orthorhombic C<sub>14</sub>H<sub>9</sub>I (space group Pnma, #62), external pressure of 1.5 GPa / rVV10 / mean atomic volume: 10 Å³/atom; vs experiment: C14H9I (Pnma) at ambient pressure: volume 11.48 Å³/atom (293 K, diffraction)
monoclinic C<sub>2</sub>H<sub>8</sub>IN (space group C2/m, #12), external pressure of 1.5 GPa / rVV10 / mean atomic volume: 10 Å³/atom
Hf2TiPd4P4 (space group Pm) / DFT (r2SCAN) / mean atomic volume: 16 Å³/atom
tetragonal ordered Ga<sub>0.5</sub>Al<sub>0.5</sub>Se (space group I4/mcm, #140), (001) plane strained biaxially by +0.5% / hybrid DFT (HSE06) / mean atomic volume: 24 Å³/atom
cubic C4 Ta3 Ti1 (space group Pm-3m, #221) / DFT-PBEsol / mean atomic volume: 11 Å³/atom
cubic Ca1 Cr1 O3 (space group Pm-3m, #221) / SCAN+rVV10 (remark: not the ground state) / mean atomic volume: 11 Å³/atom
tetragonal Ca2 Hf1 O6 Ti1 (space group I4/m, #87), uniaxial strain ε = +0.8% along [100] / DFT-PBEsol / mean atomic volume: 12 Å³/atom
tetragonal La1 Pt2 Si2 (space group I4/mmm, #139) / MACE-MPA-0 (machine-learned potential) / mean atomic volume: 18 Å³/atom